DFT results

Li2NdTe2 [P-3m1] by PBEsol → formation energy -1.19 eV atom⁻¹
MnVSe$_{2}$ [P4/mmm, #123], double counting: following, kelvin: 600 by PBEsol+DMFT at 600 K, paramagnetic → E$_{g}$ (DMFT, paramagnetic) 0.2 eV, largest dynamically screened local magnetic moment along a single axis in the paramagnetic phase (DMFT) 4.8 Bohr magnetons, highest DMFT-calculated instantaneous local moment along the quantization axis 4.80 Bohr magnetons
ScMgHg$_{2}$ [Fm-3m, #225] by r²SCAN → bulk modulus B$_{0}$ 77 GPa
cobalt(II) titanate (CoTiO$_{3}$) [R3c, #161] by r²SCAN → magnetic moment per atom 0.00 μ_B/atom
Ti3In [I4/mmm] by r²SCAN → density 5.88 g/cm³, electronic DOS g(E$_{F}$) 0.68 per eV per atom
V$_{4}$NiP [P4/mcc, #124] by r²SCAN → density 6.49 g/cm³, ΔE vs. competing phases 154 meV atom⁻¹, atomisation energy per atom 4.86 eV atom⁻¹, electronic DOS g(E$_{F}$) 0.73 per eV per atom
Hf3As2Te2 [R-3m] by r²SCAN+rVV10 → theoretical band gap 0.00 eV
Li$_{2}$OsIr$_{3}$ [P6$_{3}$/mmc, #194] by r²SCAN → bulk modulus B$_{0}$ 181 GPa
KPtCrF6 [F-43m] by r²SCAN → theoretical min. direct gap 2.34 eV
SbAs$_{3}$Se$_{6}$ [P2$_{1}$, #4] by r²SCAN → theoretical min. direct gap 1.53 eV
rhombohedral Ba$_{2}$BiTaO$_{6}$ by r²SCAN → formation energy -2.77 eV atom⁻¹
Na$_{4}$HgAs$_{2}$ [Immm, #71] by a fit to the RPA's screening (on r²SCAN's bands) → range-separation parameter 0.98 Å⁻¹
RbPt$_{2}$In$_{2}$ [I4/mmm, #139], no spin by r²SCAN → density 9.60 g/cm³, atomisation energy per atom 3.79 eV atom⁻¹, electronic DOS g(E$_{F}$) 0.46 per eV per atom
La$_{3}$FeO$_{5}$ [Cm, #8] by r²SCAN+U → density 5.81 g/cm³, ΔE vs. competing phases 129 meV atom⁻¹
ZIS (ZnIn$_{2}$S$_{4}$) [Pc, #7], gap: HSE06, wavelength: 589, thickness: 500 by r²SCAN+rVV10 with independent particles and HSE06's gap, where absorption reaches 1 per μm → photon energy at α = 1 × 10⁴ cm⁻¹ 2.75 eV
YInF$_{6}$ [Amm2, #38] by r²SCAN → magnetic moment per atom 0.00 μ_B/atom
γ-tellurium dioxide by PBE → volume per atom 17.1 Å³/atom [lab value: volume = 15.23 Å³/atom (diffraction)]
Sc$_{3}$Ru$_{3}$P$_{2}$N [P-62m, #189] by PBE → theoretical band gap 0.00 eV
Y$_{2}$H$_{3}$ [R-3m, #166] by PBE → volume per atom 14.1 Å³/atom
iron(III) tantalate (FeTaO$_{4}$) [C2/m, #12] by a test of r²SCAN+U's magnetic order (no splitting calculated) → mean AM spin splitting at the HSE06 level 0.000 eV
FePtSn [Amm2, #38] by PBE → highest magnetic moment on any atom 2.87 Bohr magnetons, magnitude of the spin polarization at the Fermi level 49 %
KBi$_{2}$O$_{4}$ [R32, #155] by HSE06 → theoretical band gap 2.09 eV
TlAsTeO$_{6}$ [Imma, #74] by r²SCAN → formation energy -1.12 eV atom⁻¹
HgHf(BO3)2 [R-3] by r²SCAN → formation energy -2.50 eV atom⁻¹